Computed values

Within PBEsol+U, Mg3 S2 Se2 Te2 Zn3 in Cm, no. 8 is found to have a mean atomic volume of 24.7 Å3/atom.
Within HSE06, SrCaMg4Zn2Sn2 in Amm2 is found to have a mean atomic volume of 25.5 Å3/atom.
Within PET-OMAD-S+D3(BJ) (machine-learned potential), Ba4 Br1 Cl3 Se2 in Cm, no. 8 is found to have a mean atomic volume of 32.4 Å3/atom.
La$_2$Au intermetallic in Immm, no. 71 was studied in BLYP, where its mean atomic volume equals 35.6 Å3/atom.
Within PBEsol, Cr2FeAl in Pmmm (+1.2% biaxial strain in the (001) plane) (remark: doubtful) is found to have a mean atomic volume of 11.7 Å3/atom.
Within AM05, Ba1 Ge1 Li2 S2 Se2 in Fmm2, no. 42 is found to have a mean atomic volume of 23.7 Å3/atom.
Within SevenNet-0 (machine-learned potential), Y$_4$N$_3$ (yttrium nitride) in I4/mmm, no. 139 is found to have a mean atomic volume of 17.3 Å3/atom.
Within B3LYP, SrB$_2$O$_4$ (strontium metaborate) in Cccm, no. 66 is found to have a mean atomic volume of 11.0 Å3/atom. As measured, SrB2O4 (Pbcn) has a volume of 12.26 Å³/atom (293 K, diffraction).
Within SevenNet-l3i5 (machine-learned potential), Ba1 Br1 Lu1 O6 in P312, no. 149 is found to have a mean atomic volume of 16.3 Å3/atom.
Within r2SCAN, RuGa2 in Fddd (+1% biaxial strain in the (100) plane) is found to have a mean atomic volume of 14.2 Å3/atom.
RaAu$_2$Cl$_6$ (radium gold chloride) in Immm, no. 71 was studied in PBEsol, where its mean atomic volume equals 27.5 Å3/atom.
As5 Mn2 P3 in P1, no. 1 was studied in SevenNet-l3i5 (machine-learned potential), where its mean atomic volume equals 17.3 Å3/atom.
Within PBEsol, C1 Ca2 Fe2 Ge2 in C2/m, no. 12 is found to have a mean atomic volume of 16.2 Å3/atom.
ZnZr$_3$Ti$_2$ intermetallic in P4/mmm, no. 123 was studied in LDA, where its mean atomic volume equals 18.4 Å3/atom.
SrMnCuP2 in I-4m2 was studied in PET-OMat-S (machine-learned potential) (remark: not the ground state), where its mean atomic volume equals 18.3 Å3/atom.
Within r2SCAN, BaCaGe4S10 in P1 is found to have a mean atomic volume of 23.1 Å3/atom.
Within HSE06, B1 Ca3 N3 in P4/mmm, no. 123 is found to have a mean atomic volume of 14.7 Å3/atom. Experiment gives it a volume of 14.78 Å³/atom (diffraction).
Within PBEsol, Cl5 Cs2 I1 Sn2 in Amm2, no. 38 ((001) in-plane biaxial strain of +2%) is found to have a mean atomic volume of 36.9 Å3/atom.
Within optPBE-vdW, CaPtFeSi$_2$ (calcium platinum iron silicide) in I-4m2, no. 119 is found to have a mean atomic volume of 16.5 Å3/atom.
Within BEEF-vdW, Ga2 Mg1 Se2 Te2 in C2, no. 5 ((100) in-plane biaxial strain of +1%) is found to have a mean atomic volume of 30.6 Å3/atom.
Within HSE12s, Ca$_2$Ag$_3$In intermetallic in Cm, no. 8 is found to have a mean atomic volume of 25.0 Å3/atom.
LiYS$_2$ (lithium yttrium sulfide) in I4$_1$/amd, no. 141 was studied in PBEsol, where its mean atomic volume equals 19.8 Å3/atom.
Pt$_2$AgZn intermetallic in Pmm2, no. 25 was studied in SevenNet-0 (machine-learned potential), where its mean atomic volume equals 15.8 Å3/atom.
B3 beryllium telluride was studied in PBEsol, where its mean atomic volume equals 22.1 Å3/atom.
Within PET-OMAD-S (machine-learned potential), Ge1 Mo2 Si1 in Pmmm, no. 47 is found to have a mean atomic volume of 14.6 Å3/atom.
PdPt2Sb2 in R-3m (+2% uniaxial strain along [1-100]) was studied in PET-OMat-S (machine-learned potential), where its mean atomic volume equals 20.5 Å3/atom.
Within OFR2, SrAg5 in F-43m (at 1.5 GPa) is found to have a mean atomic volume of 19.8 Å3/atom. As measured, SrAg5 (P6/mmm) at ambient pressure has a volume of 21.47 Å³/atom (diffraction).
Within PET-OMAD-S (machine-learned potential), Ba$_2$Cu$_3$AgO$_4$ (barium copper silver oxide) in C2/m, no. 12 (uniaxial [010] strain of +1%) is found to have a mean atomic volume of 16.7 Å3/atom.
Within r2SCAN, Zr3HfN4 in Pmm2 is found to have a mean atomic volume of 11.9 Å3/atom.
NbAl$_5$ intermetallic in Amm2, no. 38 was studied in SOGGA11, where its mean atomic volume equals 16.7 Å3/atom.
Cl1 Lu1 Mo1 O4 in P-1, no. 2 ((001) in-plane biaxial strain of +2%) was studied in PBEsol, where its mean atomic volume equals 16.9 Å3/atom.
Within SCAN+rVV10, Si2STe3 in Cm is found to have a mean atomic volume of 33.0 Å3/atom.